Computed values

formula, symmetry, system, functional, remark, result, measured
ordered In0.125Ga0.875Sb, "P3m1, No. 156", -, PET-MAD-S 1.6+D3(BJ) (machine-learned potential), -, G_Hill 28.75 GPa; Young's modulus (Voigt–Reuss–Hill average) 72.38 GPa; c11 91.96 GPa; c12 33.24 GPa; c13 22.61 GPa; c33 109.4 GPa, -
LaBe, Pm-3m, -, LDA, without LO-TO splitting, ω_max(Γ) 313 cm⁻¹, -
Ba2 Fe1 Nb1 O6, "P4/mmm, No. 123", -, HSE03, not the ground state, calculated band-gap energy 0.00 eV, -
Cr4 F2 Ir2 O9, "C2/m, No. 12", -, PBE+U, -, a-axis length 15.05 angstrom; b-axis length 3.572 angstrom; lattice parameter c 10.57 angstrom; angle β between the conventional lattice vectors a and c 133.0 °, -
Li4PbSe2I2, P4/mmm, +3.6% uniaxial strain along [100], HSE06@PBE, -, calculated band-gap energy 1.25 eV, -
ordered BaHf0.5Zr0.5O3, "P4/mmm, No. 123", -1.5% uniaxial strain parallel to [110], PBEsol, -, "strain-induced change in total energy 2.648 meV per atom; uniaxial stress (+ tensile, − compressive) -3.734 GPa", -
Pb3 S8 Si1, "R-3m, No. 166", ε_biax = +0.8% in the (0001) plane, PET-MAD-S 1.6 (machine-learned potential), -, volume 24.9 Å3/atom, -
In4GaP4As, Cm, +2% biaxial strain in the (001) plane, HSE06@PBE, "doubtful: the k-mesh, or the interpolation on it, may be too coarse", calculated direct band gap 1.035 eV, -
chalcopyrite CdSnAs2, -, -, PBEsol, without LO-TO splitting, ω_max(Γ) 223 cm⁻¹, -
As2 Mg1 O8 Si1, "Amm2, No. 38", +2% uniaxial strain parallel to [010], PET-MAD-S 1.6 (machine-learned potential), -, "strain-induced change in total energy 3.670 meV per atom; uniaxial stress (+ tensile, − compressive) 5.230 GPa", -
Ag1 Na1 Te1, "Pnma, No. 62", at a pressure of 8 GPa, PBE, -, electron effective mass m* 0.11 m₀, -
Ga5 N2 P3, "Imm2, No. 44", -, PBEsol, -, volume 16.2 Å3/atom, -
HfZrN2, C2/m, C2/m order, rev-vdW-DF2, doubtful: it includes the strain energy of another functional's geometry, energy per atom referenced to the C2 atomic arrangement -0.134 meV per atom, -
C1 Hf4 N3, "Pm-3m, No. 221", ε_biax = -0.5% in the (001) plane, r2SCAN, -, volume 11.6 Å3/atom, -
Lu2Ga2P2SbAs, Pmm2, -, SevenNet-0 (machine-learned potential), -, enthalpy of formation -0.51 eV/atom, -
Au1 Ge2 Pd1, "Pmn2_1, No. 31", -, PBEsol, -, ρ 10.78 g/cm^3; avg. NN distance r_NN 2.553 angstrom; a-axis length 3.825 angstrom; b-axis length 5.711 angstrom; lattice parameter c 6.327 angstrom; mean Pd-site bond distance (CN = 10) 2.788 angstrom, -
Br1 Cl1 H2 Sr2, "P4mm, No. 99", "uniaxially strained by +1.6% along [100], zero transverse strain", PET-MAD-S 1.6+D3(BJ) (machine-learned potential), -, "strain-induced change in total energy 1.211 meV per atom; uniaxial stress (+ tensile, − compressive) 1.187 GPa", -
α-Fe, -, -, PBEsol, doubtful, c12 166.2 GPa, "C12 = 135 GPa (single crystal, 293 K)"
Co1 Ga8 Y2, "P4/mmm, No. 123", -2% uniaxial strain parallel to [001], r2SCAN, -, volume 17.6 Å3/atom, -
MgZnO2, P4/mmm, +3% biaxial strain in the (001) plane, PBE, -, a-axis length 3.131 angstrom; lattice parameter c 4.182 angstrom; ρ 4.927 g/cm^3; avg. NN distance r_NN 2.091 angstrom; distance from magnesium to the closest atom in its first coordination shell 2.091 angstrom; longest Mg bond length in the first coordination shell 2.214 angstrom, -
crednerite (CuMnO2), -, -, PW91, not the ground state, largest atomic spin magnetic moment 3.525 μ_B, "ordered moment = 3.03 μB (for Mn, roughly, at 4 K, by neutron diffraction, on a powder)"
ScB5P6, P-62m, -, GFN1-xTB (tight binding), -, softest optical mode frequency at q = 0 (negative if unstable) -337.6 cm⁻¹, -
ordered TiTe0.25Se0.75, "P-6m2, No. 187", -, SevenNet-0 (machine-learned potential), without LO-TO splitting, ω_max(Γ) 254 cm⁻¹, -
Hf3 N6 Ti2 Zr1, "Pm, No. 6", -, PBE, -, a-axis length 5.472 angstrom; b-axis length 3.157 angstrom; lattice parameter c 7.732 angstrom; ρ 10.03 g/cm^3; avg. NN distance r_NN 2.199 angstrom; angle β between the conventional lattice vectors a and c 90.15 °, -
O6 Sc3 Y1, "R3, No. 146", "+4.5% (11-20) biaxial strain, out-of-plane dimension fixed", PBE, -, avg. NN distance r_NN 2.131 angstrom; distance from oxygen to the closest atom in its first coordination shell 2.089 angstrom; longest O bond length in the first coordination shell 2.452 angstrom, -
Cd4 Mg1 Te6 Zn1, "Cm, No. 8", ε_biax = -0.5% in the (001) plane, r2SCAN, -, volume 33.7 Å3/atom, -
Bi2 Ge1 Te4, -, "2D sheet, in-plane ε_xx = ε_yy = +3%", PET-OMat-S (machine-learned potential), -, strain-induced change in total energy 9.666 meV per atom; average in-plane stress (tensile positive) 2.122 N/m, -
NbW3C2N2, Pmm2, -1% biaxial strain in the (001) plane, PBEsol, -, N(E) within ~0.2 eV of E_F 0.224 states/eV per atom; strain-induced change in total energy 6.027 meV per atom; avg. in-plane stress (+ = tension) -9.249 GPa, -
Ge2 S1 Sb2 Te4, "Cm, No. 8", -, HSE06, -, calculated direct band gap 0.647 eV, -
ordered W0.25Mo0.75O3, "Pm, No. 6", +1.2% uniaxial strain parallel to [100], rev-vdW-DF2, -, longest W bond length in the first coordination shell 2.123 angstrom; mean lateral strain ε_lat -0.380 %, -
Hf1 N3 Zr2, "C2/m, No. 12", -3% uniaxial strain parallel to [001], PBEsol, -, "N(E) within ~0.4 eV of E_F 0.307 states/eV per atom; strain-induced change in total energy 12.29 meV per atom; uniaxial stress (+ tensile, − compressive) -11.38 GPa", -
GeSi5, Imm2, -, HSE06@PBE, -, calculated direct band gap 1.623 eV, -